Calculated properties

calcium metaborate (space group #87) by DFT (r2SCAN) -> hole conductivity effective mass (directional harmonic mean) 1.808 m0
Hf₆NiGa₂ (space group #189), -1% uniaxial strain along [0001] by DFT (PBEsol) -> mean atomic volume 19 Å3/atom
spinel trinickel tetrasulfide, at 4 GPa by DFT (PBEsol) -> calculated electronic band gap 0.0 eV
Mg₂Ga₂S₅ (space group #164), +2% biaxial strain in the (0001) plane by rev-vdW-DF2 -> strain-induced change in total energy 6.510 meV/atom, average of the two in-plane principal stresses (tension taken as positive) 2.596 GPa
brownmillerite barium indium oxide, +2% uniaxial strain along [010] by DSH -> calculated electronic band gap 3.1 eV; vs lab value: Ba2In2O5 (Ima2): optical gap 2.94 eV (at an unstated temperature, by diffuse reflectance spectroscopy, on a polycrystal)
MgCd₅S₂Te₄ (space group #156) by PET-OMat-S (machine-learned potential) -> elastic stiffness coefficient c44 11.69 GPa, ν (Hill average) 0.344, isotropic aggregate VP 3.375 km/s, polycrystalline shear wave velocity 1.644 km/s, elastic-constant Debye temperature TD 172.6 K
C₂H₁₀N₂OS₃W (space group #14) by rSCAN (remark: doubtful) -> hole conductivity effective mass (directional harmonic mean) 3.386 m0
MgY₂Te₄ (space group #166), on the lattice of MgBi2Te4 by GW (G0W0@r2SCAN) -> calculated electronic band gap 2.0 eV